Computed values

| compound | space group | functional | mean atomic volume [Å³ per atom] | measured |
|---|---|---|---|---|
| LaSF (lanthanum fluoride sulfide) | Pnma, orthorhombic | PET-OMat-S+D3(BJ) (machine-learned potential) | 22.2 | LaSF (P4/nmm): volume 19.09 Å³/atom (diffraction) |
| Mo1 Ta5 | P-1, triclinic | EAM (force field) | 17.6 | - |
| TiCu2 | Fd-3m | r2SCAN meta-GGA | 13.5 | - |
| Ba2 La1 Nb1 O6 | C2/m, monoclinic | r2SCAN+D3(BJ) | 16.0 | volume 16.10 Å³/atom (diffraction) |